| compound | space group | case | method | volume [Å³ per atom] | measured |
|---|---|---|---|---|---|
| K2TlTaSe4 | I-42m, no. 121 | (001) biaxial strain, ε = -1.2% | DFT-PBEsol | 30 | - |
| BaLaTe2 | R-3m, no. 166 | - | DFT (LDA) | 36 | - |
| BaAg2GeSi | Fmm2 | - | PET-OMAD-S (machine-learned potential) | 22 | - |
| LaCuSnS3 | P21/m, no. 11 | - | DFT-PBEsol | 23 | - |
| Ga7P6Sb | R3m, no. 160 | - | GFN1-xTB (tight binding) | 23 | - |
| SnWS4 | Cm, no. 8 | - | DFT (LDA) | 19 | - |
| KTiO3 | C2/m, no. 12 | - | DFT-PBEsol | 12 | - |
| SiP | R-3m, no. 166 | - | DFT (LDA) | 19 | SiP (Cmc21): volume = 20.64 Å³/atom (293 K, diffraction) |
| Mg2CdZnTe4 | P-4m2, no. 115 | under an applied pressure of 3 GPa | rMS-RPBEl | 31 | - |
| ordered Mg0.75Zn0.25O | Pmmm, no. 47 | under an applied pressure of 8 GPa | rigid-ion Morse (force field) | 9 | - |
| TiCu2 | Cmcm | - | DFT-PBEsol | 13 | - |
| MgZrIrMn | F-43m | - | DFT (r2SCAN) | 17 | - |